Simulation summary

formula & space group & system & observed & theory & remark & result \\
\hline
scandium telluride ScTe & Fm3̄m & - & - & DFT-PBEsol & - & electronic density of states near the Fermi level (within about 0.2 eV) 0.725 states/eV per atom; mean carrier speed at the Fermi energy 5.757 10⁵ m/s \\
Ni3Au3Sn2 & R-3m & +1.5% biaxial strain in the (11-20) plane & - & DFT-PBEsol & - & V/N 16.0 Å³ per atom \\
scandium indium nitride Sc₃InN₄ & C2/m & -1.5% biaxial strain in the (001) plane, other dimensions held & - & DFT (LDA) & - & hole eff. mass (directional harmonic avg.) 0.580 m_0 \\
zirconium hafnium oxide ZrHf₃O₈ & Cmmm & +1.8% shear strain between [001] and [100] & - & MACE-MPA-0 (machine-learned potential) & - & ΔE vs. the undeformed cell 1.373 meV atom⁻¹; shear stress τ 1.895 GPa \\
CdMnSeTe & I4̄m2 & on the lattice of CdZnSeTe & - & DFT-PBE & doubtful: the gap is so narrow that the bands may be crossed or inverted & computed E_gap 0.07 eV \\
mercury zinc telluride HgZnTe₂ & P4̄m2 & - & - & PET-OMat-S (machine-learned potential) & - & Voigt–Reuss–Hill shear modulus 16.98 GPa; Hill Young's modulus E_H 44.20 GPa; elastic stiffness constant C11 63.52 GPa; elastic stiffness constant C12 17.02 GPa; elastic stiffness constant C13 30.46 GPa; elastic stiffness constant C33 50.25 GPa \\
Hf₂N₂S & P6₃/mmc & -4.5% biaxial strain in the (0001) plane & - & r2SCAN+rVV10 & - & hole eff. mass (directional harmonic avg.) 0.427 m_0 \\
ScN & P63/mmc & - & - & vdW-DF-cx & - & CBM effective mass 0.34 m_0 \\
Li₈GeO₆ & P6₃cm & +4.5% uniaxial strain along [1-100] & unstrained Li8GeO6 (P63cm): volume 9.37 Å³/atom (diffraction) & DFT-r2SCAN & - & V/N 9.4 Å³ per atom \\
B2 ZrRu & Pm3̄m & - & formation enthalpy -137 kJ/mol (calorimetry) & LAK & - & enthalpy of formation -0.78 eV atom⁻¹ \\
GeReS₂Se₂ & P3m1 & on the lattice of SnReS2Se2 & - & rev-vdW-DF2 & - & average nearest-neighbor distance 2.498 angstrom; mean Ge-site bond distance (CN = 6) 2.538 angstrom \\
lutetium scandium nitride LuSc₂N₃ & Immm & - & - & WC & without LO-TO splitting & highest Γ-point phonon frequency 563 cm^-1 \\